First-principles data

When tetragonal intermetallic TiPd2 [No. 139] (under uniaxial strain of +3% in the [100] direction, other dimensions fixed) is calculated with DFT (r2SCAN) (remark: without LO-TO splitting), the top zone-centre optical mode is 202 cm⁻¹.
We ran DFT (PBEsol) on triclinic AgBi3Se6 (silver bismuth selenide) [No. 2] and found that its density of states within about 0.2 eV of the Fermi energy is 0.337 states/eV per atom, its Hill-averaged shear modulus GH is 12.39 GPa, its VRH-averaged elastic modulus E is 33.46 GPa, its Poisson's ratio (Hill) is 0.350, its longitudinal sound speed in the polycrystalline material is 2.679 km s⁻¹ and its transverse wave speed cT in a polycrystalline solid is 1.286 km s⁻¹.
We ran r2SCAN+D3(BJ)-ATM on orthorhombic BaZnO2 (barium zinc oxide) [No. 63] (+2% (010) biaxial strain) (remark: without LO-TO splitting) and found that its top zone-centre optical mode is 633 cm⁻¹.
We ran PET-OMat-S (machine-learned potential) on rhombohedral intermetallic Ca2Rh3In [No. 166] and found that its atomic volume is 19.6 Å³ per atom.
We ran BEEF-vdW on SrNiCuGa [R3m] and found that its atomic volume is 20.8 Å³ per atom.
We ran DFT (PBEsol) on cubic CrC (chromium carbide) [No. 225] and found that its net spin moment is 0.29 μB per atom.
When NaScS2O8 [P-3m1] is calculated with SevenNet-0 (machine-learned potential), the lowest zone-centre optic mode frequency (negative when imaginary) is -59.21 cm⁻¹.
When cubic Cs2NaGaCl6 (cesium sodium gallium chloride) [No. 225] is calculated with rVV10, the atomic volume is 27.5 Å³ per atom.
We ran DFT (PBEsol) on Ba2CaNbO6 [C2/m] (-4.5% uniaxial strain along [100]) and found that its calculated Eg is 0.00 eV.
When tetragonal ZnRh2NiC (zinc rhodium nickel carbide) [No. 123] is calculated with SCAN+rVV10, the calculated Eg is 0.00 eV.
When orthorhombic intermetallic OsAu5 [No. 65] is calculated with r2SCAN+rVV10, the ΔHf is 0.46 eV/atom.
When cubic intermetallic ZrCu2Cd [No. 225] (at the lattice parameters of ZrCu2Ga) is calculated with DFT (PBEsol), the lowest zone-centre optic mode frequency (negative when imaginary) is 161.3 cm⁻¹.
We ran HSE06+D3 on monoclinic C2F4 [No. 14] (under 1 GPa pressure) and found that its lowest zone-centre optic mode frequency (negative when imaginary) is 61.34 cm⁻¹.
When tetragonal LaRu2P2 (lanthanum ruthenium phosphide) [No. 139] is calculated with DFT (LDA) (remark: doubtful: it includes the strain energy of another functional's geometry), the ΔHf is -1.06 eV/atom.
We ran DFT (PBEsol) on trigonal BaSnWO6 (barium tin tungsten oxide) [No. 149] (at the lattice parameters of BaPtWO6) and found that its calculated direct band gap is 2.668 eV.
We ran DFT (r2SCAN) on monoclinic Mg5S3Se2 [No. 8] (-2.4% (001) biaxial strain) and found that its static relative permittivity is 6.4.
When tetragonal BeO (beryllium oxide) [No. 87] is calculated with DFT (r2SCAN), the atomic volume is 8.0 Å³ per atom. As measured, BeO (P63mc) has a volume of 6.90 Å³/atom (diffraction).
When tetragonal MgZn4Se5 (magnesium zinc selenide) [No. 119] (-4.5% (001) biaxial strain) is calculated with DFT (PBEsol), the calculated direct band gap is 1.396 eV.
When Sc3AsS2 [C2/m] is calculated with DFT (PBEsol), the density of states within about 0.4 eV of the Fermi energy is 0.425 states/eV per atom.
When cubic intermetallic CaYCuAg [No. 216] is calculated with DFT (r2SCAN), the density is 5.516 g cm⁻³, the mean nearest-neighbour (NN) spacing is 3.085 Å, the a is 7.125 Å and the avg. NN distance at the Cu site (8 neighbors) is 3.085 Å.
When rhombohedral In2NP [No. 160] is calculated with PET-OMat-S (machine-learned potential) (remark: without LO-TO splitting), the top zone-centre optical mode is 499 cm⁻¹.
We ran DFT (PBEsol) on tetragonal GeSi2 [No. 119] (-3% (001) biaxial strain) and found that its strain energy is 19.77 meV per atom and its ⟨σ∥⟩ (tension positive) is -5.214 GPa.
We ran DFT (PBEsol) on tetragonal Ge3Si [No. 115] and found that its atomic volume is 22.2 Å³ per atom.
We ran hybrid DFT (HSE06) on cubic intermetallic VAu3 [No. 221] and found that its calculated Eg is 0.00 eV.
We ran r2SCAN+D3(BJ) on trigonal Ga3InTe3S [No. 156] (-2% (0001) biaxial strain) (remark: without LO-TO splitting) and found that its top zone-centre optical mode is 297 cm⁻¹.
We ran PET-MAD-S 1.6+D3(BJ) (machine-learned potential) on rhombohedral TeO3 [No. 167] (-2% (0001) biaxial strain) and found that its atomic volume is 11.1 Å³ per atom. In the lab, unstrained TeO3 (R-3c) shows a volume of 11.27 Å³/atom (diffraction).
When rock-salt BaO is calculated with DFT (PBEsol), the bulk modulus B0 is 78 GPa. As measured, it has a bulk modulus of 75.4 GPa.
When trigonal Ge2SnS2Se [No. 156] is calculated with DFT (r2SCAN) (remark: doubtful: it relaxed to a cell whose proportions differ from the given one's by over 8%), the bulk modulus B0 is 26 GPa.
We ran DFT (r2SCAN) on triclinic intermetallic ScAu4Zn [No. 2] and found that its density of states within about 0.4 eV of the Fermi energy is 0.357 states/eV per atom and its ω_max(Γ) of the simulation cell is 242.1 cm⁻¹.
We ran PET-MAD-S 1.6 (machine-learned potential) on AlN [P42/mnm] (+1.5% uniaxial strain along [110]) and found that its atomic volume is 10.9 Å³ per atom. When unstrained AlN (P63mc) is measured, the volume is 10.43 Å³/atom (diffraction).
We ran DFT (r2SCAN) on monoclinic AgCu2ScY2O6 [No. 5] and found that its avg. distance from Cu to its 2 NNs is 1.835 Å and its avg. distance from Ag to its 2 NNs is 2.013 Å.
We ran DFT (r2SCAN) on monoclinic Ag2BaSiSe3S [No. 8] and found that its directional harmonic mean hole mass ⟨1/mh*⟩⁻¹ is 0.462 mₑ, its ω_max(Γ) of the simulation cell is 495.1 cm⁻¹ and its mixing enthalpy with respect to I-42m BaAg2SiSe4 and I-42m BaAg2SiS4 is 3.764 meV per atom.